DFT-r2SCAN predicts that Au3PdLiC6N6 in P312 has a volume per atom of 16 Å³ per atom.
DFT-PBEsol predicts that CdAg2SiSe4 in Pmn21 has an energy at which optical absorption first reaches 10 per micrometre of 2.245 eV, a reflectance R at λ = 589 nm of 29.01 %, a refractive index at a wavelength of 589 nm of 3.289, an extinction coefficient at 589 nm of 0.368, a refractive index at a wavelength of 193 nm of 1.902 and an extinction coefficient at 193 nm of 1.893.
LAK gives Zn2GePbAs4 in I-42m (remark: doubtful: it includes the strain energy of another functional's geometry) a ΔHf of -0.2 eV atom⁻¹.
DFT-r2SCAN gives langasite-type Fe3Sr3Si2SbO14 (parallel spin configuration) (remark: doubtful: the cell isn't fully relaxed) a net magnetization of 0.7 μB/atom.
DFT-PBEsol gives In2Ba3O6 in I4/mmm ((001) plane strained biaxially by -1.6%) (remark: doubtful) a reflectance R at λ = 589 nm of 13.31 %.
rSCAN gives AlGaSTeSe in P1 ((100) plane strained biaxially by -0.5%) a volume per atom of 27 Å³ per atom.
rev-vdW-DF2 gives Ga2Mg2S5 in P-3m1 ((0001) plane strained biaxially by -2%) a volume per atom of 20 Å³ per atom.
DFT-r2SCAN predicts that LaZrNO2 in Pmma has a mass density of 6.349 g/cc, a nearest-neighbor distance averaged over all atoms of 2.157 angstrom, a unit-cell parameter a of 5.995 angstrom, a b-axis length of 3.989 angstrom, a c-axis lattice parameter of 6.041 angstrom and an average nearest-neighbor distance at the 6-coordinate Zr site of 2.105 angstrom.
PET-OMat-S (machine-learned potential) predicts that β-MoGe2 ((100) plane strained biaxially by -2.4%) has a volume per atom of 15 Å³ per atom. When unstrained MoGe2 (Pnma) is measured, the volume is 15.65 Å³/atom (diffraction).
TM gives HgSnSTe in R3m a mean density of states in a window of roughly ±0.2 eV centred on EF of 0.261 states/eV per atom.
PET-OMAD-S (machine-learned potential) predicts that TlCs2Cl3 in Immm (remark: without LO-TO splitting) has a maximum zone-center phonon frequency (no LO-TO splitting) of 125 cm-1.
HSE06+D3 gives SiF4 in C2/c (remark: doubtful: two programs disagree under rVV10) a hole effective mass (harmonic mean over directions) of 7.425 m_0.